Simulation summary

crystal  space group  case  method  remark  result  lab value
LiCuCl2  #123  -  SevenNet-l3i5 (machine-learned potential)  -  Voigt–Reuss–Hill shear modulus 13.67 GPa; Hill Young's modulus EH 37.15 GPa; C11 62.58 GPa; C12 27.15 GPa; C13 39.68 GPa; C33 58.67 GPa  -
ordered Ta0.5Nb0.5C  #174  -  SevenNet-0 (machine-learned potential)  -  Voigt–Reuss–Hill shear modulus 80.52 GPa; Hill Young's modulus EH 221.5 GPa; C11 375.2 GPa; C12 261.1 GPa; C13 230.1 GPa; C33 486.8 GPa  -
RbVF3  #221  -  DFT (PBE)  -  Voigt–Reuss–Hill shear modulus 34.76 GPa; Hill Young's modulus EH 89.03 GPa; maximum site-projected spin moment 2.546 Bohr magnetons; Poisson's ratio (Hill) 0.281; longitudinal sound speed in the polycrystalline material 5.181 km s⁻¹; speed of sound (shear waves, polycrystal) 2.860 km s⁻¹  -
CoPtNi  #156  -  EAM (force field)  -  Voigt–Reuss–Hill shear modulus 57.77 GPa; Hill Young's modulus EH 157.1 GPa; C11 288.2 GPa; C12 155.9 GPa; C13 129.4 GPa; C33 280.6 GPa  -
Y6InBN8  #12  -  PET-MAD-S 1.6 (machine-learned potential)  -  Voigt–Reuss–Hill shear modulus 45.79 GPa; Hill Young's modulus EH 120.3 GPa; Poisson's ratio (Hill) 0.314; longitudinal sound speed in the polycrystalline material 5.661 km s⁻¹; speed of sound (shear waves, polycrystal) 2.948 km s⁻¹; elastic Debye temperature θD 396.5 K  -
CrTaO4  #65  -  MACE-MPA-0 (machine-learned potential)  -  Voigt–Reuss–Hill shear modulus 100.0 GPa; Hill Young's modulus EH 258.1 GPa; Poisson's ratio (Hill) 0.290; longitudinal sound speed in the polycrystalline material 6.806 km s⁻¹; speed of sound (shear waves, polycrystal) 3.704 km s⁻¹; elastic Debye temperature θD 548.7 K  CrTaO4 (alloy, P42/mnm): shear modulus 107 GPa, Young's modulus 268 GPa
ScGaZnO4  #74  -  SevenNet-0 (machine-learned potential)  -  Voigt–Reuss–Hill shear modulus 60.30 GPa; Hill Young's modulus EH 159.6 GPa; Poisson's ratio (Hill) 0.323; longitudinal sound speed in the polycrystalline material 6.790 km s⁻¹; speed of sound (shear waves, polycrystal) 3.470 km s⁻¹; elastic Debye temperature θD 511.9 K  -
AgBiSbI  #160  -  PBE+D3(BJ)  doubtful  Voigt–Reuss–Hill shear modulus 11.08 GPa; Hill Young's modulus EH 30.16 GPa; C11 61.99 GPa; C12 26.75 GPa; C13 27.87 GPa; C33 42.67 GPa  -
KLaZr2O6  #25  -  DFT (PBEsol)  -  Voigt–Reuss–Hill shear modulus 71.94 GPa; Hill Young's modulus EH 185.0 GPa  -
BC8 Si  -  -  PET-MAD-S 1.6 (machine-learned potential)  -  Voigt–Reuss–Hill shear modulus 64.39 GPa; Hill Young's modulus EH 154.5 GPa; energy relative to the diamond cubic phase 196.9 meV per atom; Poisson's ratio (Hill) 0.200; hardness (Vickers, empirical estimate) 9.722 GPa; longitudinal sound speed in the polycrystalline material 8.217 km s⁻¹  Si (Fd-3m): shear modulus 64 GPa (300 K), Young's modulus 160 GPa (roughly), Poisson's ratio 0.23 (substrate), microindentation hardness 1150 kgf/mm², longitudinal speed of sound 8.43 km/s (approximate, anisotropic)
Al6AsSb5  #8  -  PET-MAD-S 1.6 (machine-learned potential)  -  Voigt–Reuss–Hill shear modulus 28.90 GPa; Hill Young's modulus EH 73.37 GPa; Poisson's ratio (Hill) 0.269; hardness (Vickers, empirical estimate) 4.364 GPa; longitudinal sound speed in the polycrystalline material 4.710 km s⁻¹; speed of sound (shear waves, polycrystal) 2.647 km s⁻¹  -
HfVN2  P-6m2  -  PET-OMat-S (machine-learned potential)  -  Voigt–Reuss–Hill shear modulus 85.42 GPa; Hill Young's modulus EH 225.5 GPa; Poisson's ratio (Hill) 0.320; longitudinal sound speed in the polycrystalline material 6.063 km s⁻¹; speed of sound (shear waves, polycrystal) 3.119 km s⁻¹; elastic Debye temperature θD 452.1 K  -
Li2CdSiSe4  #82  -  DFT (r2SCAN)  -  Voigt–Reuss–Hill shear modulus 15.55 GPa; Hill Young's modulus EH 40.81 GPa; C11 50.57 GPa; C12 24.43 GPa; C13 31.77 GPa  -
CuMnSeTe  Cm  -  MACE-MPA-0 (machine-learned potential)  -  Voigt–Reuss–Hill shear modulus 11.55 GPa; Hill Young's modulus EH 32.66 GPa; highest Gamma-point phonon wavenumber of the calculated cell 173.5 cm⁻¹; Poisson's ratio (Hill) 0.413; longitudinal sound speed in the polycrystalline material 3.438 km s⁻¹; speed of sound (shear waves, polycrystal) 1.321 km s⁻¹  -
ordered Hg0.5Zn0.5S0.5Se0.5  #160  -  Stillinger-Weber (force field)  -  Voigt–Reuss–Hill shear modulus 28.27 GPa; Hill Young's modulus EH 74.82 GPa; C11 110.9 GPa; C12 51.19 GPa; C13 48.55 GPa; C33 117.2 GPa  -
ordered Ge0.5Si0.5C  #186  lattice fixed to that of SnSiC2  PET-MAD-S 1.6 (machine-learned potential)  -  Voigt–Reuss–Hill shear modulus 133.3 GPa; Hill Young's modulus EH 273.1 GPa; C11 286.5 GPa; C12 14.04 GPa; C13 -7.50 GPa; C33 290.2 GPa  -